Calculated properties

r2SCAN gives Lu2La2S4TeSe [C2] an electron effective mass m* of 0.56 m₀.
When As2O3 (P21/c) is measured, the volume is 15.30 Å³/atom (diffraction). LDA gives arsenic trioxide [R3m] (remark: doubtful: it relaxed to a cell whose proportions differ from the given one's by over 8%) a cell volume per atom of 16.7 Å³/atom.
r²SCAN+D3(BJ) predicts that IrOCl [P3m1] has a highest zone-center phonon frequency of the computed cell of 481.6 1/cm.
PET-OMAD-S+D3(BJ) (machine-learned potential) predicts that yttrium scandium indium nitride (YSc2InN4) [P4mm] has a lowest zone-center optical phonon frequency (negative if imaginary) of 111.4 1/cm.